First-principles data

| crystal | space group | case | theory | mean atomic volume [Å³ per atom] | experiment |
|---|---|---|---|---|---|
| TiW2NbO8 | #10 | (010) biaxial strain, ε = +3% | PBEsol | 11.5 | - |
| ZrTi5 | #187 | - | PBEsol | 17.6 | - |
| In5Ga2Sb7 | #160 | - | PBEsol | 32.9 | - |
| alpha-manganese(II) telluride | - | - | PBE | 23.6 | volume 26.62 Å³/atom (diffraction) |
| AuBe | #221 | - | LDA | 12.3 | AuBe (P213): volume 12.71 Å³/atom (diffraction) |
| TiCl4 | P2/c | - | PBE+D3(BJ) | 24.6 | TiCl4 (P21/c): volume 29.62 Å³/atom (150 K, diffraction) |
| Co4NiSi10 | Immm | at 2 GPa | GFN1-xTB (tight binding) | 13.7 | - |
| ordered Ta0.5Nb0.5O2 | #65 | - | PET-OMat-S (machine-learned potential) | 12.2 | - |
| AlB7P8 | #25 | - | GFN1-xTB (tight binding) | 16.8 | - |
| In2GeSiO7 | #12 | ordered C2/m structure with 100% unlike-atom pairs | MACE-MPA-0 (machine-learned potential) | 12.9 | - |
| Co2CuAs | #62 | - | PBE | 12.8 | - |
| wurtzite-derived magnesium germanium nitride | - | (100) biaxial strain, ε = +3% | optB88-vdW | 12.6 | - |
| Fe6CoNi | #38 | (001) biaxial strain, ε = -0.5% | PET-OMat-S (machine-learned potential) | 11.4 | - |
| Sr2CdSn3O9 | #123 | at p = 4.5 GPa | r2SCAN | 12.9 | - |
| GaAl2AsSb2 | #156 | (0001) biaxial strain, ε = -0.75% | PBE | 27.5 | - |
| ordered In0.5Ga0.5Sb0.5As0.5 | #156 | - | PET-MAD-S 1.6 (machine-learned potential) | 28.7 | - |